First-principles data

Mn2Co4GeP (space group I41/amd)
functional: r²SCAN
net magnetic moment: 1.4 μB/atom

ZrO2 (space group P21/m), without spin polarization
functional: r²SCAN
volume: 12 Å³/atom
lab value: ZrO2 (P21/c): volume = 11.73 Å³/atom (298 K, diffraction)